DFT-r2SCAN run on ThZnBiN (space group No. 129) finished: volume = 22.1 Å³ per atom
r2SCAN+rVV10 run on AuScSe₂ (space group No. 166) finished: bulk modulus = 61 GPa
DFT-PBE run on Cs₄Th₃O₈ (space group No. 166) finished: calculated least direct gap = 2.11 eV
r2SCANh run on rhombohedral ZnIn2S4 (space group R3m) finished: volume = 23.1 Å³ per atom; vs lab value: volume = 22.65 Å³/atom (diffraction)